Computed values

compound & space group & case & method & remark & result & experiment \\
\hline
hexagonal Ag$_{2}$Nb & P6/mmm & sheared by +1.12% between the [0001] and [1$\bar{1}$00] axes & SCAN & - & DOS near E$_{F}$ (about ±0.2 eV) 0.274 states/eV per atom; ⟨v$_{F}$⟩ 5.384 10⁵ m/s & - \\
tetragonal In$_{3}$P$_{2}$Sb & I4/mmm & P = 1 GPa & DFT-r2SCAN & - & lattice parameter a 4.041 Å; lattice parameter c 16.96 Å; D$_{calc}$ 6.335 g cm⁻³; mean nearest-neighbour (NN) spacing 2.719 Å; shortest center-to-vertex distance in the Sb coordination polyhedron 2.857 Å; longest Sb–X distance (X = first-shell neighbor) 2.987 Å & - \\
tetragonal scheelite bismuth vanadate & I4$_{1}$/a & - & DFT-PBEsol & - & onset of the high-absorption region (α ≥ 10/μm) 2.142 eV; optical reflectivity at a wavelength of 589 nm 30.93 %; refractive index at a wavelength of 589 nm 3.467; refractive index at a wavelength of 193 nm 2.211; extinction coefficient κ (λ = 193 nm) 1.975 & BiVO4 (phase not stated): refractive index 2.45 (at 670 nm, mean index) \\
triclinic NiCO$_{5}$ & P1 & +−+− spin arrangement & PBE0 & - & magnetic moment per atom 0.00 μB per atom & - \\
orthorhombic Zn$_{3}$SeTe$_{2}$ & C222 & (001) plane strained biaxially by +1.5%, remaining dimensions unchanged & DFT-PBEsol & - & electron band mass 0.06 mₑ & - \\
tetragonal NiPdCo$_{2}$Fe$_{4}$ & P4mm & P = 4 GPa & MACE-MPA-0 (machine-learned potential) & doubtful: it relaxed to a cell whose proportions differ from the given one's by over 8% & average volume per atom 12.0 Å3/atom & - \\
tetragonal VTiO$_{4}$ & P$\bar{4}$2$_{1}$m & - & DFT-r2SCAN & - & magnetic moment per atom 0.17 μB per atom & - \\
tetragonal V$_{2}$MgO$_{4}$ & I4$_{1}$/amd & P = 2.5 GPa & N12 & - & average volume per atom 10.0 Å3/atom & V2MgO4 (Fd-3m) at ambient pressure: volume 10.66 Å³/atom (diffraction) \\
tetragonal IrCaNaH$_{6}$ & P4/nmm & (001) plane strained biaxially by +1.6%, remaining dimensions unchanged & DFT-PBEsol & - & energy relative to the unstrained structure 1.570 meV atom⁻¹; avg. in-plane stress (+ = tension) 1.551 GPa & - \\
Au2AgSn & R3m & - & HSE12+SOC & - & calculated band gap E$_{g}$ 0.00 eV & - \\
elpasolite GaKCs$_{2}$F$_{6}$ & - & +3% uniaxial deformation along [001], cell otherwise fixed & HSE06+BSE & - & lowest direct exciton binding energy 1.813 eV; first bright exciton energy E$_{X}$ 6.950 eV; real part of the complex refractive index at 589 nm with excitonic effects 1.541 & - \\
tetragonal AgRu$_{4}$MoNb$_{2}$ & P4/mmm & -3% biaxial strain parallel to (001) & DFT-r2SCAN & - & average volume per atom 15.2 Å3/atom & - \\
rhombohedral COSe & R3m & +3% biaxial strain parallel to (10$\bar{1}$0) & r²SCAN+D3(BJ) & - & average volume per atom 24.1 Å3/atom & - \\
monoclinic Cd$_{2}$Ag$_{3}$CuGe$_{2}$S$_{4}$Se$_{4}$ & C2 & - & DFT-PBEsol & - & average volume per atom 23.1 Å3/atom & - \\
cubic palladium monotelluride (PdTe) & Fm$\bar{3}$m & +0.5% biaxial strain parallel to (001) & optB88-vdW & - & DOS near E$_{F}$ (about ±0.2 eV) 0.662 states/eV per atom; ⟨v$_{F}$⟩ 9.054 10⁵ m/s; energy relative to the unstrained structure 0.746 meV atom⁻¹; avg. in-plane stress (+ = tension) 1.004 GPa & - \\
rhombohedral GaCo$_{3}$Mg$_{2}$ & R$\bar{3}$m & - & AM05 & doubtful: it includes the strain energy of another functional's geometry & heat of formation -0.11 eV atom⁻¹ & - \\
orthorhombic CZTS (Cu$_{2}$ZnSnS$_{4}$) & Ama2 & - & DFT-PBEsol & - & heat of formation -0.41 eV atom⁻¹ & Cu2ZnSnS4 (I-4): formation enthalpy -468 kJ/mol (at 298 K, by reaction calorimetry from simple sulphides) \\
tetragonal Cu$_{2}$Hf$_{2}$GeSiSb$_{2}$ & P$\bar{4}$m2 & - & DFT (LDA) & - & DOS near E$_{F}$ (about ±0.2 eV) 0.211 states/eV per atom & - \\
Cd3STe2 & Imm2 & -3% biaxial strain in the (001) plane, other dimensions held & DD-RSH-CAM & - & calculated band gap E$_{g}$ 1.63 eV & - \\
tetragonal TiSnBa$_{2}$O$_{6}$ & P4/mmm & relaxed from a Pmm2 structure & DFT-PBEsol & - & heat of formation -2.76 eV atom⁻¹ & - \\
cubic SnCr$_{4}$S$_{8}$ & F$\bar{4}$3m & tetrahedral magnetic structure & DFT-PBEsol & - & largest local magnetic moment (spin contribution) 2.586 μB; relative energy (ferromagnetic start = 0) 18.11 meV per Cr atom & - \\
rhombohedral Bi$_{2}$ScKO$_{6}$ & R3 & ordered R3 structure with 38% unlike-atom pairs & DFT-r2SCAN & - & relative energy taking the R3 atomic ordering with 100% unlike-species pairs as zero -11.60 meV atom⁻¹ & - \\
hexagonal Hf$_{2}$CTe & P6$_{3}$/mmc & - & PET-MAD-S 1.6 (machine-learned potential) & - & VRH shear modulus G 104.5 GPa; E$_{VRH}$ 250.8 GPa; elastic constant C$_{11}$ 265.9 GPa; elastic constant C$_{12}$ 61.57 GPa; elastic constant C$_{13}$ 77.18 GPa; elastic constant C$_{33}$ 295.7 GPa & - \\
tetragonal Cu$_{2}$Pd$_{5}$Cr & I4/mmm & - & DFT-PBEsol & not the ground state & lowest ω$_{opt}$(Γ) (< 0 if imaginary) 109.7 cm⁻¹ & - \\